Computed values

M05 gives a carbon-on-oxygen substitution (C_O) (next to 2 Ga and 1 Ta) in wolframite-type gallium orthotantalate (space group P2/c, no. 13) (sublattice concentration 1/16) a calculated widest gap near the Fermi level of 4.174 eV and a calculated gap between filled and empty levels of 4.174 eV. As measured, undoped GaTaO4 (P2/c) has a band gap of 4.61 eV (powder, diffuse reflectance). HLE16 gives namansilite (NaMnSi2O6) (remark: doubtful) a calculated widest gap near the Fermi level of 2.578 eV. B3LYP predicts that a manganese-on-germanium substitution (Mn_Ge) in kesterite-type Cu2ZnGeTe4 (sublattice concentration 1/4) (remark: doubtful: the moment doesn't fit the electron count, so bands are partly filled on this k-mesh) has a calculated widest gap near the Fermi level of 0.682 eV, a calculated gap between filled and empty levels of 0.000 eV, a net spin moment of the cell of 3.75 μB and a largest spin moment on one atom of 4.432 μB. revPBE0 predicts that Pt2SSe2Te (space group P21, no. 4) has a calculated widest gap near the Fermi level of 2.479 eV and a calculated gap between filled and empty levels of 2.479 eV. HSE gives Cd2P3I (space group C2/c, no. 15) a calculated widest gap near the Fermi level of 1.798 eV and a calculated gap between filled and empty levels of 1.798 eV. Experimentally, it has a band gap of 1.74 eV (powder). LC-ωPBE gives Rh substituting for Si in ilmenite-type ZnSiO3 (space group R-3) (1 in 8) (remark: doubtful: the run may have ended in a false, metastable or unconverged electronic or spin state) a calculated widest gap near the Fermi level of 6.318 eV and a calculated gap between filled and empty levels of 0.000 eV. r2SCANh predicts that CuInSi2O6 (space group R3, no. 146) (remark: doubtful) has a calculated widest gap near the Fermi level of 1.601 eV. r2SCAN0 predicts that cubic mercury(II) telluride (space group F-43m, no. 216) has a calculated widest gap near the Fermi level of 0.917 eV and a calculated gap between filled and empty levels of 0.917 eV. When HgTe (F-43m) is measured, the band gap is 0 eV (a semimetal, at an unstated temperature). evGW0@PBEsol gives Rb substituting for K in pyrochlore KNbO3 (1 in 8) a calculated widest gap near the Fermi level of 4.002 eV and a calculated gap between filled and empty levels of 4.002 eV. r2SCAN+rVV10 predicts that a neutral titanium vacancy (V_Ti) (site 1 of 5) in Ti5Pt4NiGe5 (space group Cm, no. 8) (45-site supercell) (remark: doubtful) has a calculated widest gap near the Fermi level of 0.492 eV. r²SCAN predicts that Zn7S5Te2 (space group Cm, no. 8) has a calculated widest gap near the Fermi level of 1.425 eV and a calculated gap between filled and empty levels of 1.425 eV. HSE predicts that Li substituting for Na (next to 4 As, 5 Na and 3 Tl) in Na2TlAs (space group P21/m) (1 in 24) has a calculated widest gap near the Fermi level of 0.667 eV and a calculated gap between filled and empty levels of 0.667 eV. WC predicts that pyrochlore Tl2Pt2O7 has a calculated widest gap near the Fermi level of 0.801 eV and a calculated gap between filled and empty levels of 0.801 eV. r²SCAN predicts that Cl substituting for Br in CaHSBr (space group P63mc) (1 in 18) has a calculated widest gap near the Fermi level of 4.655 eV and a calculated gap between filled and empty levels of 4.655 eV. HSE06+D3(BJ) gives a tellurium-on-selenium substitution (Te_Se) (6-fold site) in Ca2Al2Se5 (space group P-3m1, no. 164) (sublattice concentration 1/20) a calculated widest gap near the Fermi level of 1.456 eV and a calculated gap between filled and empty levels of 1.456 eV. MGGAC predicts that Te substituting for As in BaPdAsO5 (space group C2/c) (1 in 4) has a calculated widest gap near the Fermi level of 0.836 eV and a calculated gap between filled and empty levels of 0.000 eV.